Ni₅PdIn₂ in #139
functional: HSE
remark: doubtful
V/N: 14 A^3/atom

TiMnPdCd in #47, under biaxial strain of +1.5% in the (010) plane
functional: GGA-PBEsol
remark: doubtful
V/N: 15 A^3/atom

chalcopyrite CuBSe2 in I-42d, -4.5% biaxial strain in the (001) plane
functional: vdW-DF-cx
E(ε) − E(0): 34.40 meV/atom
⟨σ_∥⟩ (tension positive): -7.575 GPa

CaPdRuGe2 in I-4m2
functional: r²SCAN
formation energy: -0.7 eV/atom

Y₃Ni₂Hg₃ in #189
functional: MACE-MPA-0 (machine-learned potential)
compression modulus: 68 GPa

Sc₂S₂Se in #71
functional: SCAN+rVV10
V/N: 23 A^3/atom

W₂VO₆ in #136
functional: HSE
C13: 181.2 GPa
C33: 451.0 GPa
C44: 128.3 GPa
maximum local spin moment: 1.631 Bohr magnetons
Poisson's ratio (Hill): 0.294
isotropic aggregate V_P: 7.235 km s⁻¹

Sn₂Pb₂SSe₃ in #156, at a pressure of 1.5 GPa
functional: PBE0
calculated band gap E_g: 1.8 eV

NbPtSe₂Te₂ in #164
functional: r2SCAN+rVV10
lattice constant a: 3.711 Å
c: 12.27 Å
density ρ: 7.955 g/cc
mean nearest-neighbour distance: 2.657 Å

Cr2ZnC in R-3m
functional: HSE
calculated band gap E_g: 0.0 eV

MgPb₄S₃Se₂ in #139
functional: rev-vdW-DF2
remark: doubtful: it includes the strain energy of another functional's geometry
formation energy: -0.8 eV/atom

NbS₂, 2D form, uniaxial strain of -1% in the sheet plane, transverse to the shortest primitive vector
functional: GGA-PBEsol
remark: without LO-TO splitting
highest phonon wavenumber at q = 0 (without LO–TO splitting): 407 cm-1

KSc₂I₆ in #162
functional: PET-OMat-S (machine-learned potential)
isotropic shear modulus μ (Hill approximation): 5.49 GPa
isotropic Young's modulus in the Voigt–Reuss–Hill (VRH) scheme: 13.92 GPa
C11: 22.19 GPa
C12: 7.32 GPa
C13: 4.61 GPa
C33: 15.20 GPa

ordered AlP₀.₆As₀.₄ in #5
functional: GGA-PBEsol
V/N: 21 A^3/atom

Sc₄SbTe₃ in #25
functional: HSE
formation energy: -1.3 eV/atom

KNaSr2Cl6 in R3
functional: HSE
calculated band gap E_g: 6.7 eV

Y₃Sc₃Al₂N₈ in #160, ε_[11̄00] = +0.75%, uniaxial
functional: r²SCAN
V/N: 12 A^3/atom

In₃GaAl₃P₇ in #160
functional: MVS
calculated smallest valence-to-conduction band gap at the same k-point: 2.182 eV

chalcopyrite CuInS₂, at a pressure of 6 GPa
functional: r²SCAN
V/N: 20 A^3/atom
expt.: CuInS2 (I-42d) at ambient pressure: volume 21.20 Å³/atom (diffraction)

C8H10N14O4 in P-1, -2% biaxial strain in the (001) plane
functional: PET-OMat-S+D3(BJ) (machine-learned potential)
V/N: 10 A^3/atom
expt.: unstrained C8H10N14O4 (P-1): volume 9.96 Å³/atom (150 K, diffraction)

La₄Pd₃Li in #25
functional: PET-OMAD-S (machine-learned potential)
formation energy: -0.6 eV/atom

NaYSSe in #160
functional: GGA-PBEsol
C12: 26.81 GPa
C13: 24.14 GPa
C33: 63.38 GPa
C44: 25.04 GPa
Poisson's ratio (Hill): 0.234
isotropic aggregate V_P: 4.609 km s⁻¹

KNbS₂ in #187
functional: GGA-PBEsol
Debye temperature derived from elastic moduli: 421.1 K

BaAl₂O₄ in #182, ε_[0001] = -1.2%, uniaxial
functional: HSE
mean strain normal to the load axis: 0.279 %